orthorhombic WTe<sub>2</sub>, under uniaxial strain of +1% in the [010] direction | PBE+D3(BJ) | computed VBM–CBM gap 0.00 eV; vs experimental value: WTe2 (6-layer polytype, Pmn21): band gap = 0.03 eV (film, doped, 2 layers, 10 K, ARPES)
gamma-TeO<sub>2</sub> | MACE-MPA-0 (machine-learned potential) | volume per atom 17.0 Å³ per atom; vs experimental value: volume = 15.23 Å³/atom (diffraction)
PbZnS<sub>2</sub> (P3m1) | revPBE | volume per atom 28.5 Å³ per atom
AuSbAsBr (R3m) | GGA-PBEsol | volume per atom 24.5 Å³ per atom